{"compound": "NdGeSi", "space_group": "Imma", "method": "DFT-r2SCAN", "shear elastic modulus [GPa]": 24.3, "elastic modulus (E) [GPa]": 65.9, "Poisson ratio": 0.36, "ρ_calc [g/cm3]": 6.21, "incompressibility K [GPa]": 77.2, "universal anisotropy": 1.6}
{"compound": "ordered PdZn2Ga0.5Al0.5", "space_group": "P-6m2", "method": "DFT-r2SCAN", "shear elastic modulus [GPa]": 47.1, "elastic modulus (E) [GPa]": 125, "Poisson ratio": 0.33, "ρ_calc [g/cm3]": 7.72, "incompressibility K [GPa]": 118, "universal anisotropy": 0.35}
{"compound": "SrTeS3", "space_group": "Pna21", "method": "r2SCAN+rVV10", "shear elastic modulus [GPa]": 14.2, "elastic modulus (E) [GPa]": 37.2, "Poisson ratio": 0.31, "ρ_calc [g/cm3]": 3.88, "incompressibility K [GPa]": 31.7, "universal anisotropy": 0.60}
{"compound": "Ti3Ni3PdAs4", "space_group": "Pm", "method": "DFT-r2SCAN", "shear elastic modulus [GPa]": 64.8, "elastic modulus (E) [GPa]": 170, "Poisson ratio": 0.31, "ρ_calc [g/cm3]": 7.25, "incompressibility K [GPa]": 146, "universal anisotropy": 0.12}
{"compound": "open-framework silicon (Si24)", "measured": "density 2.163 g/cm³ (Si24), bulk modulus 91 GPa (powder, synchrotron X-ray diffraction in a diamond anvil cell); Si (Fd-3m): shear modulus 64.1 GPa, Young's modulus 170 GPa, Poisson's ratio 0.22 (298 K)", "method": "DFT-r2SCAN", "shear elastic modulus [GPa]": 52.3, "elastic modulus (E) [GPa]": 130, "Poisson ratio": 0.24, "ρ_calc [g/cm3]": 2.15, "incompressibility K [GPa]": 83.7, "universal anisotropy": 0.37}
{"compound": "MnP-type IrSi", "space_group": "Pnma", "measured": "density 13.065 g/cm³ (X-ray)", "method": "DFT-r2SCAN", "shear elastic modulus [GPa]": 95.1, "elastic modulus (E) [GPa]": 250, "Poisson ratio": 0.32, "ρ_calc [g/cm3]": 13, "incompressibility K [GPa]": 212, "universal anisotropy": 1.7}
{"compound": "Y2NiTiO6", "space_group": "P21/c", "method": "r2SCAN+U", "shear elastic modulus [GPa]": 89.8, "elastic modulus (E) [GPa]": 233, "Poisson ratio": 0.30, "ρ_calc [g/cm3]": 5.62, "incompressibility K [GPa]": 189, "universal anisotropy": 0.12}
{"compound": "CaAlAsO", "space_group": "P63mc", "method": "DFT-r2SCAN", "shear elastic modulus [GPa]": 46.1, "elastic modulus (E) [GPa]": 115, "Poisson ratio": 0.24, "ρ_calc [g/cm3]": 3.54, "incompressibility K [GPa]": 73.5, "universal anisotropy": 0.06}
{"compound": "Mg3AgAu2", "space_group": "P4/mmm", "method": "DFT-r2SCAN", "shear elastic modulus [GPa]": 34.0, "elastic modulus (E) [GPa]": 89.8, "Poisson ratio": 0.32, "ρ_calc [g/cm3]": 9.01, "incompressibility K [GPa]": 84.0, "universal anisotropy": 2.2}
{"compound": "Sc6As2PSe3", "space_group": "C2/m", "method": "DFT-r2SCAN", "shear elastic modulus [GPa]": 60.5, "elastic modulus (E) [GPa]": 148, "Poisson ratio": 0.22, "ρ_calc [g/cm3]": 4.71, "incompressibility K [GPa]": 89.6, "universal anisotropy": 0.38}
{"compound": "Y2NiN2", "space_group": "I4/mmm", "method": "DFT-r2SCAN", "shear elastic modulus [GPa]": 91.2, "elastic modulus (E) [GPa]": 228, "Poisson ratio": 0.25, "ρ_calc [g/cm3]": 6.16, "incompressibility K [GPa]": 153, "universal anisotropy": 0.45}
{"compound": "Ca6Zn2N", "space_group": "Fm-3m", "method": "DFT-r2SCAN", "shear elastic modulus [GPa]": 17.1, "elastic modulus (E) [GPa]": 43.6, "Poisson ratio": 0.27, "ρ_calc [g/cm3]": 2.61, "incompressibility K [GPa]": 32.1, "universal anisotropy": 1.9}
{"compound": "CaNiSiN", "space_group": "P4/nmm", "method": "DFT-r2SCAN", "shear elastic modulus [GPa]": 64.3, "elastic modulus (E) [GPa]": 165, "Poisson ratio": 0.28, "ρ_calc [g/cm3]": 4.20, "incompressibility K [GPa]": 126, "universal anisotropy": 0.34}
{"compound": "Sc7Te", "space_group": "Cmcm", "method": "DFT-r2SCAN", "shear elastic modulus [GPa]": 37.9, "elastic modulus (E) [GPa]": 94.4, "Poisson ratio": 0.24, "ρ_calc [g/cm3]": 3.76, "incompressibility K [GPa]": 61.3, "universal anisotropy": 0.20}
{"compound": "Ba3Zn2Bi4", "space_group": "C2/m", "method": "r2SCAN+rVV10", "shear elastic modulus [GPa]": 18.8, "elastic modulus (E) [GPa]": 47.4, "Poisson ratio": 0.26, "ρ_calc [g/cm3]": 7.29, "incompressibility K [GPa]": 32.5, "universal anisotropy": 0.70}
{"compound": "Li2Sn5", "space_group": "P4/mbm", "method": "DFT-r2SCAN", "shear elastic modulus [GPa]": 17.0, "elastic modulus (E) [GPa]": 45.5, "Poisson ratio": 0.34, "ρ_calc [g/cm3]": 6.14, "incompressibility K [GPa]": 47.3, "universal anisotropy": 4.6}
{"compound": "C2H8I2N4S2", "space_group": "C2/c", "method": "r2SCAN+rVV10", "shear elastic modulus [GPa]": 7.5, "elastic modulus (E) [GPa]": 19.3, "Poisson ratio": 0.28, "ρ_calc [g/cm3]": 2.69, "incompressibility K [GPa]": 13.5, "universal anisotropy": 1.5}
{"compound": "Na4NpO5", "space_group": "I4/m", "method": "DFT-r2SCAN", "shear elastic modulus [GPa]": 39.7, "elastic modulus (E) [GPa]": 96.5, "Poisson ratio": 0.22, "ρ_calc [g/cm3]": 5.28, "incompressibility K [GPa]": 51.3, "universal anisotropy": 1.1}
{"compound": "Ba8Sr", "space_group": "Cmcm", "method": "DFT-r2SCAN", "shear elastic modulus [GPa]": 6.2, "elastic modulus (E) [GPa]": 15.0, "Poisson ratio": 0.22, "ρ_calc [g/cm3]": 3.32, "incompressibility K [GPa]": 8.8, "universal anisotropy": 0.30}
{"compound": "Sc3Zr2Cu3", "space_group": "Immm", "method": "DFT-r2SCAN", "shear elastic modulus [GPa]": 39.8, "elastic modulus (E) [GPa]": 105, "Poisson ratio": 0.31, "ρ_calc [g/cm3]": 5.64, "incompressibility K [GPa]": 92.8, "universal anisotropy": 0.15}
{"compound": "Tm3Os", "space_group": "Pnma", "method": "DFT-r2SCAN", "shear elastic modulus [GPa]": 35.3, "elastic modulus (E) [GPa]": 91.6, "Poisson ratio": 0.30, "ρ_calc [g/cm3]": 11.6, "incompressibility K [GPa]": 74.9, "universal anisotropy": 0.26}
{"compound": "monoclinic tungsten dioxide", "space_group": "P21/c", "measured": "density 10.82 g/cm³ (δ, theoretical (X-ray) density)", "method": "r2SCAN+U", "shear elastic modulus [GPa]": 105, "elastic modulus (E) [GPa]": 275, "Poisson ratio": 0.31, "ρ_calc [g/cm3]": 10.5, "incompressibility K [GPa]": 231, "universal anisotropy": 2.4}
{"compound": "Ti10CuSn6", "space_group": "P-31m", "method": "DFT-r2SCAN", "shear elastic modulus [GPa]": 45.1, "elastic modulus (E) [GPa]": 119, "Poisson ratio": 0.32, "ρ_calc [g/cm3]": 6.60, "incompressibility K [GPa]": 111, "universal anisotropy": 2.6}
{"compound": "SrMg2RhGa", "space_group": "P4/mmm", "method": "DFT-r2SCAN", "shear elastic modulus [GPa]": 24.7, "elastic modulus (E) [GPa]": 64.6, "Poisson ratio": 0.31, "ρ_calc [g/cm3]": 4.28, "incompressibility K [GPa]": 56.0, "universal anisotropy": 6.0}